* TaN (space group P-62m): DFT-r2SCAN formation energy -1.33 eV per atom; vs experiment: TaN (phase not stated): formation enthalpy -58.2 kcal/mol (298 K)
* ZrN (space group Fm-3m): DFT-r2SCAN formation energy -1.94 eV per atom; vs experiment: formation enthalpy -372 kJ/mol (298 K)